Simulation summary

tetragonal NiZrVN₂ (I4mm, tetragonal) was studied in r2SCAN, where its magnetic moment per atom equals 0.00 μ_B/atom.

monoclinic KLiSeO₃ (Cc, monoclinic) was studied in evGW0 from r²SCAN, where its minimum direct band gap (evGW0) equals 8.46 eV.

Within r2SCAN, monoclinic V₅Te₄ (C2/m, monoclinic) is found to have an atomic volume of 22.4 A^3/atom.

cubic Lu₂CdS₄ (Fd3̄m, cubic) was studied in HSE06, where its theoretical smallest direct band-gap energy Eg,dir equals 2.14 eV. In the lab, it shows a band gap of 2.5 eV (powder, 300 K, optical).